First-principles data

Formula, Space group, System, measured, Functional, Remark, V/N [Å³/atom]
TiSnS4, Imma, -, -, DFT-PBE, -, 22.5
BiSbSeTe2, Cm, (001)-plane biaxial strain: +1%, -, PBE+D3(BJ), -, 31.1
ordered Ta0.5Nb0.5P, Imm2, (010)-plane biaxial strain: -2%, -, DFT-r2SCAN, -, 15.5
rubidium hexafluoroarsenate(V) (RbAsF6), R-3, -, -, DFT-PBEsol, -, 15.4
AlZr3, Pm-3m, -, volume = 21.18 Å³/atom (diffraction), AM05, -, 20.3
Bi2In3Ag3, Pm, -, -, DFT-PBEsol, -, 23.8
ZnCd2N2, I4/mmm, +0.75% [110] uniaxial strain, -, DFT-PBEsol, -, 14.5
AlGa2As3, P3m1, -, -, rVV10, -, 24.1
WLiO3, R-3c, -, -, SevenNet-l3i5 (machine-learned potential), -, 11.0
In2Pt, Fm-3m, (001)-plane biaxial strain: -1%, unstrained In2Pt (Fm-3m): volume = 21.37 Å³/atom (diffraction), PET-OMat-S (machine-learned potential), -, 22.4
Sr2TiRuO6, P4/mmm, at 3 GPa, -, DFT-PBEsol, doubtful, 11.6
NbZrSr2O6, Amm2, at 2 GPa, -, RPBE, -, 14.1
rock-salt germanium(II) telluride, -, -, volume = 27.27 Å³/atom (diffraction), DFT-PBEsol, -, 25.7
γ-lithium orthoarsenate, -, (001)-plane biaxial strain: +0.75%, -, SevenNet-0+D3(BJ) (machine-learned potential), -, 10.9
Ga5InN6, Cm, +3% [001] uniaxial strain, -, PET-OMAD-S (machine-learned potential), -, 12.2
NbTiVO6, Cm, (001)-plane biaxial strain: -3%, -, DFT-PBE, -, 11.4
NbZrGe2S8, Immm, -, -, MACE-MPA-0 (machine-learned potential), -, 21.1
cubic zirconium(IV) oxide, -, -, volume = 11.34 Å³/atom (diffraction), DFT (LDA), -, 10.6
WC-type NbN, P-6m2, +2% uniaxial strain along [1-100], unstrained NbN (P-6m2): volume = 10.44 Å³/atom (diffraction), PET-MAD-S 1.6 (machine-learned potential), -, 11.1
Co2AlPb2, P-3m1, +2% biaxial strain in the (0001) plane, -, MACE-MPA-0 (machine-learned potential), doubtful: it relaxed to a cell whose proportions differ from the given one's by over 8%, 21.3
Li2Ca2SbAs, Pmm2, -2.4% uniaxial strain along [100], -, DFT-PBE, -, 23.5
In5BN4P2, P3m1, -, -, DFT-PBEsol, -, 16.4
BePbS2, P3m1, -, -, rev-vdW-DF2, -, 22.3
NbZr5, Pmmm, -, -, DFT (LDA), -, 20.8
NbReS4, P-6m2, at 2 GPa, -, rev-vdW-DF2, -, 17.7
NiCoRuSi6, I4mm, at 1.5 GPa, -, DFT-r2SCAN, -, 13.3
GeSc2Se2Te2, Imm2, (001)-plane biaxial strain: -2%, -, PET-MAD-S 1.6+D3(BJ) (machine-learned potential), -, 25.4
312 MAX phase Ti3C2Ge, -, -, -, DFT-PBEsol, -, 12.0
HfMg2GeO6, R3, -, -, DFT-PBEsol, -, 10.5
trigonal Te, P3121, -0.5% biaxial strain in the (0001) plane, unstrained Te (P3121): volume = 33.99 Å³/atom (diffraction), PET-MAD-S 1.6 (machine-learned potential), -, 36.3
Mo4WZrN6, P3m1, at 4 GPa, -, DFT-PBEsol, -, 10.0
BaAl2ZrO6, R32, at 6 GPa, -, DFT-PBE, -, 10.9